formula  space group  case  functional  result  measured
KHg2InS4  I222  (0 3 1) slab  DFT-r2SCAN  surface energy 0.23 J/m2  -
HfW3Cl10  C2/m  sulfur-on-chlorine substitution  the study of a defect (r²SCAN+rVV10, along one configuration coordinate)  room-temperature width of the acceptor's emission band 0.36 eV; defect's Huang-Rhys factor 12.8  -
CuBe2AlS4  Pmn2_1  -  DFT-r2SCAN  density-of-states mass of the electrons 1.75 mₑ; density-of-states mass of the holes 2.43 mₑ; electrons' least distance to the next band, among the states near their edge 0.06 eV; electron mass in the lightest direction 0.37 mₑ; electron mass in the heaviest direction 0.97 mₑ; distance from the electrons' edge to the other spin's 0.00 eV  -
NaHfPd6  P4/mmm  -  DFT-r2SCAN  shear modulus 50 GPa; Young's modulus 132 GPa  -
BaHfSi3O9  P321  -  DFT-r2SCAN  volume 13.6 Å³/atom  BaHfSi3O9 (P-6c2): volume 14.20 Å³/atom (diffraction)
Zr4Ti7SbO24  P1  neutral Ti vacancy, Ti-rich  DFT-r2SCAN  defect formation energy 5.49 eV  -
Ac2C2N  C2/m  -  r²SCAN+rVV10  surface energy of the lowest termination of the easiest face 0.77 J/m²; work function of the lowest termination of the easiest face 1.92 eV  -
K8FeSb7S16  C2  -  r²SCAN+rVV10  calculated band gap 0.94 eV  -